First-principles data

Experiment gives unstrained CdS (F-43m) a volume of 24.81 Å³/atom (diffraction).
Q: What does Stillinger-Weber (force field) give for zinc-blende CdS (F-43m, #216) (under uniaxial strain of -2% in the [001] direction)?
A: The volume is 24.6 Å³ per atom.

Q: What does optB88-vdW give for Al5Ir4Ta (P4/mmm, #123)?
A: The density of states within about 0.2 eV of the Fermi level is 0.251 states/eV per atom.

Task: estimate the HSE06 result for Fe3Mn5N2 (I4/mmm, #139).
Answer: net moment 2.73 μB per atom

Q: What does SevenNet-l3i5 (machine-learned potential) give for HfO6Sr2Zr (I4/m, #87)?
A: The highest zone-centre vibration of the computed cell is 794.5 cm⁻¹.

Task: estimate the PBEsol result for MnNb2Rh3 (P4/mmm, #123) (remark: not the ground state).
Answer: net moment 0.62 μB per atom

Q: What does PET-MAD-S 1.6 (machine-learned potential) give for Al3BiInP3 (P3m1, #156) (at 4.5 gigapascals)?
A: The lowest optical phonon at the zone centre (negative if imaginary) is 37.85 cm⁻¹.

When unstrained O3Re (Pm-3m) is measured, the density is 7.43 g/cm³. When unstrained O3Re (simple cubic, Pm-3m) is measured, a = 3.734 Å.
Task: estimate the r2SCAN result for cubic O3Re (under uniaxial strain of +0.5% in the [111] direction).
Answer: lattice constant a 3.748 Å, density 7.385 g/cm³, mean distance to the nearest neighbour 1.874 Å, shortest distance from Re to its first shell of neighbours 1.874 Å, longest distance from Re to its first shell of neighbours 1.874 Å and mean transverse strain -0.185 %

In experiments on GaMnPt (P63/mmc), the volume is 15.08 Å³/atom (diffraction).
Q: What does PBEsol give for hexagonal GaMnPt?
A: The volume is 14.2 Å³ per atom.

Q: What does MACE-MPA-0 (machine-learned potential) give for Ir2SmSn2 (I4/mmm, #139)?
A: The elastic constant C44 is 37.45 GPa, the Poisson's ratio (Hill average) is 0.370, the longitudinal speed of sound in a polycrystal is 3.744 km/s, the transverse speed of sound in a polycrystal is 1.699 km/s and the elastic Debye temperature is 205.0 K.

Q: What does HSE06 give for AuCa2Pd (Fm-3m, #225) (remark: doubtful)?
A: The mean Fermi velocity is 8.578 10⁵ m/s.

Task: estimate the SCAN result for AlLuO3 (P21/m, #11) (constrained to the ScAlO3 lattice).
Answer: calculated band gap 5.00 eV

Task: estimate the r2SCAN result for CdPb5S2Se4 (P1, #1).
Answer: mean distance to the nearest neighbour 2.856 Å, lattice constant a 6.171 Å, lattice constant b 7.367 Å, lattice constant c 8.515 Å and mean distance from the Pb site to its 4 nearest neighbours 3.000 Å

Q: What does HSE06 give for Ba2SeTe (R3m, #160)?
A: The calculated band gap is 2.70 eV.

Q: What does r2SCAN give for Pb2HfZrO6 (P1) (at 1.5 GPa)?
A: The lowest optical phonon at the zone centre (negative if imaginary) is 18.33 cm⁻¹.

Task: estimate the SG4 result for Al7Co (P2/m, #10).
Answer: volume 14.8 Å³ per atom

Q: What does HSE06 give for FeNi2Te4 (C2/m, #12) (at 10 gigapascals) (remark: without LO-TO splitting)?
A: The top optical phonon is 276 cm⁻¹.

Q: What does rVV10 give for P2STe2 (R-3m, #166)?
A: The energy of formation is 0.10 eV per atom.

Task: estimate the PBEsol result for ZrO2 (P42/nmc) (-1% uniaxial strain along [001]).
Answer: energy relative to the unstrained cell 1.053 meV/atom and uniaxial stress, positive in tension -3.091 GPa

Q: What does PBEsol give for CrIr3 (Pm-3m, #221)?
A: The density of states within about 0.4 eV of the Fermi level is 0.751 states/eV per atom, the spin polarisation near the Fermi level is 36.23 % and the largest spin moment on one atom is 1.575 μB.

Task: estimate the MACE-MPA-0+D3(BJ) (machine-learned potential) result for As3O2S4Sb (Cm, #8).
Answer: volume 19.0 Å³ per atom

Task: estimate the mBEEF result for vacancy-ordered double perovskite Br6Cs2Pt.
Answer: volume 37.1 Å³ per atom

Task: estimate the HSE06 result for PdV5 (Cmmm, #65) (under uniaxial strain of -1.5% in the [001] direction).
Answer: lowest optical phonon at the zone centre (negative if imaginary) 148.9 cm⁻¹

Q: What does HISS give for B2 RuV (Pm-3m, #221) (-3% (111) biaxial strain)?
A: The density of states within about 0.2 eV of the Fermi level is 0.847 states/eV per atom, the mean Fermi velocity is 5.334 10⁵ m/s, the energy relative to the unstrained cell is 7.891 meV/atom and the mean in-plane stress, positive in tension is -10.49 GPa.

Task: estimate the LDA result for cubic perovskite CsMgCl3 (Pm-3m).
Answer: shear modulus (Hill average) 25.22 GPa, Young's modulus (Hill average) 63.01 GPa, elastic constant C11 76.00 GPa, elastic constant C12 24.86 GPa and elastic constant C44 24.99 GPa